Simulation summary

When HfSiO4 (I41/amd) is measured, the volume is 10.73 Å³/atom (diffraction). At the MACE-MPA-0+D3(BJ) (machine-learned potential) level, HfSiO4 [No. 216] shows a V/N of 23.3 Å³ per atom.
At the SevenNet-0+D3(BJ) (machine-learned potential) level, a sheet of Bi2Sb4Se2Te7 [Cm] (2 layers) shows a cleaving energy of 0.43 J/m2.
According to SevenNet-l3i5 (machine-learned potential), the point defect V_Al^{×} (next to 8 Al and 4 Ta) in Ta2AgAl5 [No. 123] (relative to the pure elements, supercell of 32 atoms) has a defect formation enthalpy ΔHf of 2.03 eV.
According to DFT-PBE, the (010) surface of orthorhombic MgSiN2 [Pna21] (6.5 Å film) has an electron affinity χ of 2.78 eV.
At the DFT-PBEsol level, TiTaNbC3 [No. 6] shows a lattice parameter a of 5.390 Å, a b of 3.114 Å and a length of lattice vector c of 7.618 Å.
At the DFT-PBE level, the point defect Se_C (site 3 of 3) in Hf2CN [No. 5] (1-in-9 replacement) shows an electronic density of states near the Fermi level (within about 0.4 eV) of 0.230 states/eV per atom.
At the DFT-PBEsol level, the point defect H_i^{×} in YSc2N3 [No. 164] (relative to the pure elements, supercell of 24 atoms) shows a defect formation enthalpy ΔHf of 0.47 eV.
According to PET-OMAD-S (machine-learned potential), the (001) surface of NiB [Cmcm] (5.9 Å film) has a surface formation energy of 2.63 J/m2.
According to DFT-PBEsol, HfSnGe4Si2O16 [No. 8] has a hole effective mass (harmonic mean over directions) of 1.436 m₀ and an enthalpy of mixing ΔH_mix from the Pm end members SnGe2SiO8 and HfGe2SiO8 of 4.254 meV atom⁻¹.
At the PBE+D3(BJ) level, Al4In2PAs5 [Pm] (remark: doubtful: it includes the strain energy of another functional's geometry) shows a formation energy of -0.34 eV/atom.
At the DFT-PBE level, the (0 1 0) surface plane of NbVP2 [No. 44] (9.9 Å slab) shows a mean nearest-neighbour distance of 2.416 Å, a film thickness (nucleus to nucleus) of 8.274 Å and a separation of the closest pair of atoms of 2.351 Å.
Experiment gives NbC (Fm-3m) a volume of 11.16 Å³/atom (diffraction). At the DFT-PBEsol level, B1 NbC shows a V/N of 11.0 Å³ per atom.